Relaxed structures from a DFT study of Bi on Ga's site in Ga2O3 (C2/m); octahedral Ga site, neutral

They can include metastable forms, forms that only their symmetry keeps from distorting, and reference structures, such as a clean host or a free molecule. Many lattices were held, and may come from another functional.

A supercell with the defect (1 Bi, 35 Ga and 54 O atoms), relaxed in r2SCAN:
90
Lattice="0 9.1397 0 7.5287 4.5699 -5.651 -10.8849 0 -5.6579" pbc="T T T"
O -3.675 6.113 -9.916
O -3.656 9.139 -9.906
O -3.675 12.165 -9.917
Ga -2.726 4.569 -9.654
Ga -2.648 7.62 -9.637
Ga -2.647 10.658 -9.638
O -5.924 4.57 -9.089
O -5.937 7.614 -9.098
O 0.259 9.14 -9.103
O -5.936 10.667 -9.099
O 0.075 6.383 -8.946
O 0.076 11.899 -8.945
O -2.147 4.569 -7.897
O -2.24 7.636 -7.853
O -2.237 10.642 -7.853
Ga -5.443 4.57 -7.317
Ga -5.431 7.586 -7.34
Ga 0.713 9.139 -7.331
Ga -5.432 10.694 -7.34
O 1.696 4.57 -7.166
Ga 0.719 6.148 -7.248
Ga 0.721 12.131 -7.247
O -4.426 3.064 -7.033
O -4.426 6.076 -7.033
O 1.738 7.645 -6.978
O -4.511 9.141 -6.964
O 1.739 10.635 -6.978
Ga -8.72 1.544 -6.733
Ga -2.513 3.051 -6.724
Ga -8.724 4.569 -6.703
Ga 3.616 4.569 -6.697
Ga -2.514 6.087 -6.724
Ga -8.719 7.593 -6.734
Ga 3.63 7.636 -6.665
Ga -2.561 9.139 -6.686
Ga 3.63 10.64 -6.665
O -6.817 1.708 -6.101
O -6.816 7.431 -6.101
O -0.629 3.057 -5.99
O -6.783 4.57 -6.014
O 5.5 4.569 -5.984
O -0.628 6.08 -5.989
O 5.497 7.626 -5.976
O -0.626 9.139 -6.028
O 5.497 10.652 -5.977
O -9.005 9.14 -5.391
O -8.876 3.069 -5.318
O -2.703 4.569 -5.313
O -8.876 6.07 -5.318
O 3.421 6.075 -5.289
O -2.641 7.582 -5.329
O 3.451 9.139 -5.275
O -2.642 10.696 -5.329
O 3.421 12.204 -5.29
Ga -6.941 3.104 -4.633
Ga -0.834 4.57 -4.599
Ga -6.941 6.037 -4.633
Ga 5.31 6.093 -4.596
Ga -0.785 7.62 -4.622
Ga 5.338 9.14 -4.582
Ga -0.785 10.659 -4.622
Ga 5.31 12.187 -4.597
Bi -6.867 9.14 -4.472
O -5.001 3.015 -4.25
O 1.084 4.569 -4.337
O -5.001 6.121 -4.25
O 1.106 7.621 -4.268
O 1.105 10.656 -4.268
O -4.662 9.137 -4.179
Ga 2.08 3.056 -3.993
Ga -4.036 4.568 -3.985
Ga 2.08 6.081 -3.993
Ga 2.112 9.139 -3.977
Ga -3.85 1.591 -3.927
Ga -3.849 7.544 -3.927
O -1.2 3.039 -3.453
O -1.2 6.101 -3.454
O -1.191 9.14 -3.462
O 2.51 3.071 -2.222
O -3.534 4.568 -2.207
O 2.51 6.066 -2.222
O 2.575 9.139 -2.201
O -3.484 1.554 -2.138
O -3.483 7.582 -2.138
Ga -0.739 3.048 -1.673
Ga -0.739 6.091 -1.673
Ga -0.723 9.139 -1.676
O 0.261 1.531 -1.412
O 0.254 4.57 -1.396
O 0.262 7.608 -1.412

A supercell with the defect (1 Bi, 63 Ga and 96 O atoms), relaxed in r2SCAN:
160
Lattice="0 -12.1863 0 10.8849 0 5.6579 -2.7817 -6.0931 11.3065" pbc="T T T"
O -0.314 -10.637 1.388
O -0.29 -7.612 1.39
O -0.289 -4.575 1.39
O -0.314 -1.55 1.388
Ga 0.623 -12.186 1.659
Ga 0.716 -9.133 1.673
Ga 0.712 -6.093 1.669
Ga 0.716 -3.054 1.673
O 3.594 -7.563 2.21
O 3.594 -4.623 2.21
O 3.44 -10.347 2.371
O 3.441 -1.839 2.372
O 1.198 -12.186 3.42
O 1.179 -6.093 3.447
O 1.131 -9.13 3.46
O 1.131 -3.056 3.46
Ga 4.057 -7.606 3.983
Ga 4.057 -4.581 3.984
Ga 4.058 -10.596 4.078
Ga 4.06 -1.589 4.078
O 5.026 -12.185 4.154
O 5.081 -9.1 4.339
O 5.062 -6.093 4.29
O 5.081 -3.087 4.34
Ga 0.823 -13.707 4.598
Ga 6.964 -12.186 4.612
Ga 0.823 -10.665 4.598
Ga 6.979 -9.113 4.644
Ga 0.819 -7.612 4.607
Ga 6.968 -6.093 4.618
Ga 0.819 -4.573 4.607
Ga 6.978 -3.074 4.644
O 2.702 -13.708 5.337
O 8.854 -12.186 5.315
O 2.701 -10.664 5.337
O 8.855 -9.125 5.323
O 2.715 -7.621 5.29
O 8.849 -6.093 5.312
O 2.715 -4.565 5.29
O 8.855 -3.061 5.323
O 0.649 -12.186 6.005
O 6.777 -10.676 6.021
O 0.652 -9.141 6.014
O 6.799 -7.608 6.027
O 0.661 -6.093 6.007
O 6.799 -4.578 6.027
O 0.652 -3.045 6.014
O 6.777 -1.51 6.021
Ga 2.524 -12.187 6.73
Ga 8.669 -10.658 6.71
Ga 2.531 -9.141 6.713
Ga 8.692 -7.612 6.718
Ga 2.552 -6.093 6.685
Ga 8.692 -4.575 6.718
Ga 2.532 -3.046 6.712
Ga 8.669 -1.529 6.71
O -1.692 -13.704 7.017
O 4.452 -12.186 7
O -1.692 -10.669 7.017
O 4.447 -9.144 7.048
O -1.668 -7.61 7.031
O 4.453 -6.093 7.034
O -1.668 -4.576 7.031
O 4.448 -3.042 7.048
Ga -0.694 -15.222 7.305
Ga 5.447 -13.706 7.334
Ga -0.693 -12.186 7.315
Ga 5.447 -10.666 7.334
Ga -0.694 -9.15 7.306
Ga 5.449 -7.618 7.318
Ga -0.662 -6.093 7.326
Ga 5.449 -4.569 7.318
O 2.176 -13.711 7.881
O 8.329 -12.187 7.867
O 2.176 -10.662 7.881
O 8.309 -9.136 7.871
O 2.19 -7.612 7.852
O 8.326 -6.093 7.871
O 2.19 -4.574 7.852
O 8.309 -3.05 7.871
O -0.255 -15.208 9.081
O 5.936 -13.7 9.1
O -0.229 -12.186 9.093
O 5.936 -10.673 9.099
O -0.254 -9.164 9.081
O 5.913 -7.608 9.093
O -0.196 -6.093 9.103
O 5.913 -4.579 9.093
Ga 2.669 -13.709 9.649
Ga 8.788 -12.186 9.645
Ga 2.669 -10.663 9.649
Ga 8.82 -9.145 9.635
Ga 2.669 -7.641 9.622
Ga 8.802 -6.093 9.64
Ga 2.669 -4.545 9.622
Ga 8.82 -3.041 9.635
O 3.679 -15.222 9.929
O 9.802 -13.697 9.929
O 3.666 -12.186 9.917
O 9.802 -10.675 9.929
O 3.679 -9.15 9.929
O 9.793 -7.613 9.943
O 9.793 -4.573 9.943
O 3.619 -6.093 9.968
Ga -0.607 -16.732 10.231
Ga 5.593 -15.228 10.247
Ga 5.594 -9.144 10.248
Ga -0.608 -7.641 10.231
Ga -0.6 -13.701 10.253
Ga 5.57 -12.186 10.27
Ga -0.6 -10.671 10.253
Ga 5.56 -6.093 10.262
O 1.295 -16.579 10.874
O 7.486 -15.217 10.942
O 1.325 -13.681 10.949
O 1.325 -10.691 10.95
O 7.486 -9.156 10.942
O 1.295 -7.793 10.874
O 7.469 -6.093 10.945
O 7.457 -12.186 10.952
O -0.76 -15.2 11.648
O -0.75 -12.186 11.65
O -0.76 -9.172 11.649
O 5.461 -7.655 11.628
O -0.905 -6.093 11.574
O 5.461 -4.532 11.629
O 5.404 -13.707 11.66
O 5.404 -10.665 11.66
Ga 1.163 -15.144 12.342
Ga 7.288 -13.708 12.348
Ga 1.165 -12.186 12.334
Ga 7.288 -10.665 12.348
Ga 1.163 -9.228 12.343
Ga 7.326 -7.616 12.333
Ga 7.326 -4.57 12.333
Bi 1.216 -6.093 12.517
O 3.098 -15.25 12.714
O 3.086 -12.187 12.676
O 3.099 -9.123 12.714
O 3.429 -6.094 12.755
Ga 4.24 -16.686 13.026
Ga 4.078 -13.704 12.984
Ga 4.078 -10.669 12.984
Ga 4.241 -7.688 13.026
O 6.914 -15.238 13.501
O 6.92 -12.186 13.507
O 6.914 -9.135 13.501
O 6.917 -6.093 13.498
O 4.594 -16.723 14.819
O 4.558 -13.702 14.761
O 4.558 -10.671 14.761
O 4.593 -7.65 14.82
Ga 7.377 -15.225 15.284
Ga 7.379 -12.186 15.287
Ga 7.377 -9.148 15.284
Ga 7.386 -6.093 15.284
O 8.372 -16.746 15.55
O 8.375 -13.705 15.573
O 8.375 -10.667 15.573
O 8.372 -7.626 15.55

A supercell with the defect (1 Bi, 35 Ga and 54 O atoms), relaxed in HSE06:
90
Lattice="0 9.1259 0 7.529 4.563 -5.6313 -10.8985 0 -5.6559" pbc="T T T"
O -3.682 6.104 -9.904
O -3.664 9.126 -9.893
O -3.682 12.147 -9.904
Ga -2.744 4.563 -9.641
Ga -2.665 7.609 -9.625
Ga -2.665 10.642 -9.625
O -5.911 4.563 -9.07
O -5.924 7.603 -9.082
O 0.281 9.126 -9.078
O -5.924 10.65 -9.082
O 0.103 6.364 -8.926
O 0.104 11.89 -8.926
O -2.171 4.563 -7.888
O -2.259 7.624 -7.844
O -2.256 10.628 -7.845
Ga -5.44 4.564 -7.301
Ga -5.429 7.574 -7.328
Ga 0.723 9.127 -7.309
Ga -5.43 10.679 -7.328
Ga 0.727 6.138 -7.228
Ga 0.727 12.115 -7.228
O 1.693 4.564 -7.132
O -4.432 3.059 -7.021
O -4.432 6.068 -7.02
O 1.737 7.632 -6.956
O 1.737 10.621 -6.956
O -4.518 9.128 -6.95
Ga -8.732 1.545 -6.735
Ga -2.517 3.046 -6.715
Ga -8.734 4.563 -6.697
Ga 3.618 4.562 -6.682
Ga -2.517 6.079 -6.715
Ga -8.731 7.581 -6.735
Ga 3.631 7.625 -6.653
Ga -2.56 9.126 -6.68
Ga 3.631 10.626 -6.653
O -6.825 1.713 -6.108
O -6.824 7.413 -6.108
O -0.631 3.052 -5.987
O -6.788 4.563 -6.013
O 5.502 4.563 -5.975
O -0.63 6.073 -5.987
O 5.497 7.615 -5.97
O -0.626 9.126 -6.025
O 5.497 10.637 -5.97
O -9.017 9.127 -5.384
O -8.882 3.065 -5.305
O -2.7 4.563 -5.297
O -8.882 6.061 -5.306
O 3.427 6.066 -5.265
O -2.641 7.573 -5.31
O 3.454 9.126 -5.253
O -2.641 10.677 -5.31
O 3.427 12.186 -5.265
Ga -6.943 3.1 -4.626
Ga -0.832 4.563 -4.588
Ga -6.943 6.027 -4.627
Ga 5.314 6.084 -4.579
Ga -0.784 7.608 -4.609
Ga 5.342 9.126 -4.567
Ga -0.784 10.644 -4.609
Ga 5.315 12.169 -4.579
Bi -6.881 9.127 -4.49
O -4.996 3.013 -4.253
O 1.087 4.562 -4.328
O -4.996 6.11 -4.253
O 1.109 7.609 -4.263
O 1.109 10.642 -4.263
O -4.68 9.124 -4.169
Ga 2.076 3.053 -3.987
Ga -4.041 4.561 -3.985
Ga 2.076 6.072 -3.988
Ga 2.105 9.125 -3.974
Ga -3.865 1.584 -3.929
Ga -3.864 7.538 -3.929
O -1.169 9.126 -3.451
O -1.178 3.037 -3.443
O -1.179 6.09 -3.443
O 2.494 3.069 -2.22
O -3.552 4.562 -2.211
O 2.494 6.057 -2.22
O 2.559 9.125 -2.202
O -3.503 1.552 -2.144
O -3.503 7.572 -2.144
Ga -0.727 3.045 -1.667
Ga -0.728 6.082 -1.668
Ga -0.711 9.126 -1.669
O 0.262 1.53 -1.404
O 0.254 4.564 -1.385
O 0.262 7.597 -1.405

A supercell with the defect (1 Bi, 35 Ga and 54 O atoms), relaxed in PBEsol:
90
Lattice="0 9.148 0 7.5225 4.574 -5.6366 -10.8866 0 -5.6577" pbc="T T T"
O -3.677 6.12 -9.904
O -3.657 9.148 -9.896
O -3.676 12.176 -9.904
Ga -2.733 4.574 -9.642
Ga -2.652 7.627 -9.627
Ga -2.652 10.668 -9.627
O -5.93 4.575 -9.079
O -5.946 7.622 -9.089
O 0.252 9.149 -9.088
O -5.945 10.677 -9.09
O 0.057 6.392 -8.929
O 0.059 11.907 -8.929
O -2.14 4.573 -7.89
O -2.236 7.644 -7.844
O -2.232 10.652 -7.845
Ga -5.437 4.575 -7.311
Ga -5.426 7.595 -7.335
Ga 0.718 9.149 -7.32
Ga -5.428 10.704 -7.336
O 1.695 4.575 -7.166
Ga 0.722 6.155 -7.239
Ga 0.723 12.144 -7.238
O -4.426 3.067 -7.026
O -4.426 6.084 -7.025
O 1.738 7.651 -6.968
O -4.51 9.151 -6.961
O 1.739 10.646 -6.968
Ga -8.718 1.546 -6.736
Ga -2.511 3.054 -6.721
Ga -8.72 4.574 -6.703
Ga 3.615 4.573 -6.688
Ga -2.511 6.093 -6.721
Ga -8.718 7.6 -6.736
Ga 3.631 7.643 -6.658
Ga -2.56 9.148 -6.683
Ga 3.631 10.651 -6.658
O -6.813 1.705 -6.095
O -6.812 7.442 -6.095
O -0.627 3.061 -5.981
O -6.779 4.574 -6.01
O 5.5 4.574 -5.97
O -0.625 6.085 -5.981
O 5.498 7.633 -5.963
O -0.623 9.147 -6.02
O 5.498 10.663 -5.963
O -9.005 9.149 -5.394
O -8.872 3.071 -5.319
O -2.702 4.574 -5.31
O -8.873 6.078 -5.319
O 3.42 6.081 -5.281
O -2.64 7.589 -5.325
O 3.451 9.149 -5.266
O -2.64 10.706 -5.325
O 3.42 12.216 -5.281
Ga -6.936 3.106 -4.626
Ga -0.834 4.575 -4.589
Ga -6.936 6.044 -4.627
Ga 5.309 6.1 -4.582
Ga -0.783 7.628 -4.613
Ga 5.338 9.149 -4.568
Ga -0.783 10.669 -4.613
Ga 5.31 12.199 -4.582
Bi -6.874 9.149 -4.468
O 1.086 4.573 -4.334
O 1.108 7.628 -4.26
O 1.108 10.666 -4.26
O -4.996 3.017 -4.245
O -4.996 6.125 -4.245
O -4.665 9.144 -4.187
Ga 2.078 3.06 -3.986
Ga -4.035 4.571 -3.982
Ga 2.078 6.086 -3.987
Ga 2.111 9.147 -3.97
Ga -3.852 1.589 -3.926
Ga -3.85 7.553 -3.926
O -1.195 9.149 -3.458
O -1.205 3.043 -3.449
O -1.207 6.107 -3.449
O 2.522 3.074 -2.219
O -3.52 4.572 -2.208
O 2.521 6.072 -2.219
O 2.586 9.147 -2.198
O -3.471 1.554 -2.141
O -3.47 7.59 -2.141
Ga -0.731 3.052 -1.673
Ga -0.731 6.097 -1.674
Ga -0.716 9.149 -1.676
O 0.265 1.533 -1.411
O 0.258 4.575 -1.398
O 0.265 7.616 -1.412
